{"compound": "tetragonal Sc₂RuAgC", "space_group": "P4/mmm", "system": "iron substituting for ruthenium (FeRu), 1 out of 6", "method": "HSE06", "N(E) within ~0.4 eV of EF [states/eV per atom]": 0.390, "DOS spin polarization near EF [%]": -4.34, "total magnetic moment per cell [μ_B]": 1.516, "largest local spin magnetic moment μ_spin [μ_B]": 2.420}
{"compound": "orthorhombic TiTaB₃(001) surface", "space_group": "Cmcm", "system": "9.2 Å thin film", "method": "HSE03", "theoretical VBM–CBM gap [eV]": 0.00}
{"compound": "trigonal SrCa₃Cu₄", "space_group": "P3m1", "system": "palladium substituting for copper (PdCu) (site 2 of 4), 1 out of 16", "method": "r2SCAN", "lattice constant a [angstrom]": 4.186, "lattice constant c [angstrom]": 14.71, "average distance from the impurity site to the 3 nearest atoms [angstrom]": 2.494, "change in average atomic volume [%]": 0.489}
{"compound": "monoclinic Cd₃HgSe₄", "space_group": "Pm", "system": "phosphorus substituting for selenium (PSe) (site 3 of 4), 6.25% P doping", "method": "HSE06", "remark": "doubtful", "total magnetic moment per cell [μ_B]": 0.250, "largest local spin magnetic moment μ_spin [μ_B]": 0.062}
{"compound": "orthorhombic Ni₂AgZnF₈", "space_group": "Cmmm", "system": "neutral antisite silver on the nickel sublattice (AgNi), 24 atoms/cell", "method": "TM", "remark": "not the ground state; doubtful: the average over energy may be far from the value at the Fermi level itself, and can even change the other way", "N(E) within ~0.4 eV of EF [states/eV per atom]": 0.449, "DOS spin polarization near EF [%]": -1.51}
{"compound": "monoclinic Sn₂PtSe₄S₂", "space_group": "C2/m", "method": "vdW-DF-cx", "remark": "doubtful: it includes the strain energy of another functional's geometry", "Sn₂PtS₆–Sn₂PtSe₆ mixing energy (C2/m endmembers as reference) [meV per atom]": 10.69}
{"compound": "rhombohedral Ga₂SnI₆", "space_group": "R3", "method": "rVV10", "remark": "without LO-TO splitting", "top zone-centre optical mode [1/cm]": 269}
{"compound": "ST12 germanium", "system": "tin substitutional (SnGe) (site 1 of 2), 1 out of 48", "method": "MACE-MPA-0 (machine-learned potential)", "ΔE_sub [eV]": 0.29}
{"compound": "rhombohedral Zr₃Ti₃NbN₇", "space_group": "R3m", "system": "hafnium substituting for zirconium (HfZr) (site 2 of 3), 11.1% Hf doping", "method": "r2SCAN+SOC", "N(E) within ~0.4 eV of EF [states/eV per atom]": 0.383}
{"compound": "hexagonal La₃CoGaS₇", "space_group": "P6₃", "system": "neutral interstitial copper (Cuᵢ), 24 atoms/cell", "method": "TASK", "total magnetic moment per cell [μ_B]": 5, "largest local spin magnetic moment μ_spin [μ_B]": 2.324}
{"compound": "monoclinic HfTi₇N₈", "space_group": "C2/m", "system": "molybdenum substituting for titanium (MoTi) (site 4 of 4), 1 out of 21", "method": "r2SCAN+SOC", "remark": "doubtful: it includes the strain energy of another functional's geometry", "ΔE_sub [eV]": 3.16}
{"compound": "orthorhombic H₂MnOCl₂", "space_group": "Pnma", "method": "SevenNet-l3i5 (machine-learned potential)", "V/N [Å³/atom]": 17.0, "measured": "volume 16.01 Å³/atom (298 K, diffraction)"}
{"compound": "orthorhombic Ni₂InSn₂(100) surface", "space_group": "Pmmn", "system": "4.4 Å thin film", "method": "HSE06", "theoretical VBM–CBM gap [eV]": 0.00}
{"compound": "cubic V₂MoMn(110) surface", "space_group": "Fm3̄m", "system": "10.4 Å thin film", "method": "HSE06", "theoretical VBM–CBM gap [eV]": 0.00}
{"compound": "orthorhombic Nb₅Ru₆Pd(001) surface", "space_group": "Immm", "system": "6.4 Å thin film", "method": "PBEsol", "N(E) within ~0.2 eV of EF [states/eV per atom]": 1.033}
{"compound": "tetragonal Ru₂PtCuAl₂(110) surface", "space_group": "P4/mmm", "system": "8.5 Å thin film", "method": "r2SCAN+rVV10+SOC", "remark": "doubtful: it includes the strain energy of another functional's geometry", "surface formation energy [J/m²]": 2.19}
{"compound": "Nb3Ge2", "space_group": "P4/mbm", "system": "(100) surface, 10.2 Å film", "method": "PET-OMat-S (machine-learned potential)", "surface formation energy [J/m²]": 2.01}
{"compound": "Zr2TiS3Se3", "space_group": "Cm", "system": "sheet, 1 layer", "method": "r2SCAN+D3(BJ)", "IP [eV]": 6.00}
{"compound": "orthorhombic Mo₃W₃Ir₄Ni₂", "space_group": "Imm2", "method": "PBEsol", "V/N [Å³/atom]": 14.2}
{"compound": "tetragonal NdSeF", "space_group": "P4/nmm", "method": "HSE06", "largest local spin magnetic moment μ_spin [μ_B]": 2.846}
{"compound": "tetragonal WSO₂", "space_group": "P4/mmm", "method": "r2SCAN", "theoretical VBM–CBM gap [eV]": 0.00}
{"compound": "orthorhombic LaAuZn₂Si", "space_group": "Imm2", "method": "PBEsol", "bulk modulus B [GPa]": 102}
{"compound": "tetragonal Hf₂NiSi₂(100) surface", "space_group": "P4/mbm", "system": "12.3 Å thin film", "method": "r2SCAN", "surface formation energy [J/m²]": 2.17}
{"compound": "trigonal NbMo₂", "space_group": "P3̄m1", "method": "PET-MAD-S 1.6 (machine-learned potential)", "elastic modulus C44 [GPa]": 83.06, "ν_VRH": 0.301, "polycrystalline longitudinal sound velocity [km s⁻¹]": 5.116, "polycrystalline transverse sound velocity [km s⁻¹]": 2.728, "Debye temperature ΘD from the average sound velocity [K]": 357.0}
{"compound": "WC-type hafnium monosulfide", "system": "bromine substituting for sulfur (BrS), 1 out of 18", "method": "HSE06", "N(E) within ~0.4 eV of EF [states/eV per atom]": 0.215}
{"compound": "tetragonal Hf₅MnRh₄", "space_group": "P4/mmm", "method": "PBEsol", "remark": "doubtful", "N(E) within ~0.2 eV of EF [states/eV per atom]": 0.744}
{"compound": "hexagonal Sc₃CoIn", "space_group": "P6₃/mmc", "system": "iron substituting for cobalt (FeCo), 1 out of 6", "method": "r2SCAN", "ΔE_sub [eV]": 0.93}
{"compound": "tetragonal CoIn₆", "space_group": "P4/mmm", "system": "neutral vacancy on the indium sublattice (VIn) (site 2 of 3), 28 atoms/cell", "method": "r2SCAN", "mean radial displacement of the defect's first coordination shell (positive outward) [angstrom]": -0.119, "maximum atomic displacement in the host lattice [angstrom]": 0.287}
{"compound": "K4AuCuAsP", "space_group": "Cm", "method": "MS1", "harmonic mean of the directional hole effective masses [mₑ]": 1.744}
{"compound": "trigonal TaWN(101̄0) surface", "space_group": "P31m", "system": "9.0 Å thin film", "method": "r2SCAN", "average nearest-neighbour interatomic distance [angstrom]": 2.062, "geometric slab thickness excluding atomic radii [angstrom]": 7.522, "shortest interatomic distance [angstrom]": 1.978}
{"compound": "orthorhombic Sc₅SbSe₄(100) surface", "space_group": "Immm", "system": "11.0 Å thin film", "method": "LDA", "E_vac − EF [eV]": 3.69}
{"compound": "Hf3PdNi2Al3", "space_group": "P-62m", "method": "HSE12", "N(E) within ~0.2 eV of EF [states/eV per atom]": 0.219}